zinc-blende SiGe [F-43m], at 2 GPa; DFT-PBEsol (remark: without LO-TO splitting); highest Γ-point phonon frequency 419 cm^-1; vs measured: Si0.5Ge0.5 (diamond-type random alloy, Fd-3m): highest zone-centre phonon 490 cm⁻¹ (film, 300 K, Raman scattering)
trigonal CaZn$_{2}$N$_{2}$ [P$\bar{3}$m1]; DFT-PBEsol; hole effective mass (harmonic mean over directions) 0.281 m_e
rhombohedral ordered Ga$_{0.75}$Al$_{0.25}$As [R3m]; PET-OMAD-S (machine-learned potential); cell volume per atom 22.8 Å³/atom
hexagonal tantalum mononitride (TaN) [P6$_{3}$/mmc]; DFT-r2SCAN; electrical resistivity at 300 K 20.5 μΩ cm; vs measured: TaN (hexagonal): resistivity 135 μΩ cm (293 K)
Ru2CuNi [P3m1], on the lattice of Ru2IrNi; DFT-r2SCAN; near-Fermi-level density of states (DOS, window half-width ≈ 0.2 eV) 1.072 states/eV per atom; average band velocity magnitude at E$_{F}$ 3.155 10⁵ m/s; orientationally averaged unscreened plasma frequency 5.352 eV; free-carrier plasma energy in the ab plane 5.682 eV; intraband plasma frequency ω$_{p}$ (E ∥ c) 4.622 eV; direction-averaged resistivity scaling figure of merit (ρ$_{0λ}$) 7.614 10⁻¹⁶ Ω m²
CsCl-type CsBr [Pm-3m]; DFT-r2SCAN; B$_{0}$ 16 GPa; vs measured: bulk modulus 16.7 GPa
TiSiC2 [P3m1], -1% uniaxial strain along [0001]; DFT (LDA); cell volume per atom 11.2 Å³/atom
zinc-blende cadmium telluride, under biaxial strain of +1% in the (001) plane; RPBE; m$_{e}$* 0.07 m_e; vs measured: unstrained CdTe (zincblende, F-43m): electron mass 0.096 m_e (298 K)
2H-aluminum nitride; DFT (LDA); m$_{e}$* 0.31 m_e
Be2C [Fm-3m], -0.8% uniaxial strain along [111]; DFT-PBEsol; cell volume per atom 6.6 Å³/atom; vs measured: unstrained Be2C (Fm-3m): volume 6.77 Å³/atom (diffraction)
hexagonal cobalt(II) telluride (CoTe) [P6$_{3}$/mmc]; DFT-r2SCAN; average band velocity magnitude at E$_{F}$ 3.603 10⁵ m/s
antifluorite sodium telluride; HSE06@PBE; theoretical E$_{g}$ 2.84 eV